Calculated properties

GGA-PBE gives zircon-type CaCrO4 (+1.5% biaxial strain parallel to (001), zero out-of-plane strain) a lowest optical phonon at the zone centre (negative if imaginary) of 88.43 cm⁻¹, a mean electronic relative permittivity of 3.473, a long-wavelength refractive index (mean over directions) of 1.864 and a birefringence (extraordinary less ordinary index) of 0.123.

LDA gives orthorhombic Y4Al4Ge3Si (space group Amm2, no. 38) (+2% biaxial strain parallel to (001)) a density of states within about 0.4 eV of the Fermi level of 0.305 states/eV per atom, an energy relative to the unstrained cell of 8.761 meV/atom and a mean in-plane stress, positive in tension of 3.519 GPa.

rSCAN predicts that a sheet of InGaSe2 (+4.8% biaxial strain in its plane) has an energy relative to the unstrained cell of 36.20 meV/atom and a mean in-plane stress, positive in tension of 3.296 N/m.

LDA predicts that monoclinic iron cobalt manganese boride FeCoMn2B4 (space group Pm, no. 6) has a formation energy of -0.49 eV per atom.

r²SCAN gives monoclinic CdZn3SO3 (space group Pm, no. 6) (remark: without LO-TO splitting) a highest zone-center phonon frequency of 546 cm⁻¹.

GGA-PBE gives cubic lutetium nitride LuN (space group Fm-3m, no. 225) (remark: doubtful) a volume of 13.4 Å³ per atom. When it is measured, the volume is 13.53 Å³/atom (diffraction).

PET-OMat-S (machine-learned potential) gives a 2D sheet of NiFePBr (uniaxial ΔL/L_0 = -1.6% along the in-plane direction orthogonal to a shortest lattice vector) (remark: without LO-TO splitting) a highest zone-center phonon frequency of 372 cm⁻¹.

rigid-ion Morse (force field) gives orthorhombic tin zirconium titanium oxide SnZrTi2O8 (space group Pmm2, no. 25) (pressurized to 6 GPa) a volume of 11.1 Å³ per atom.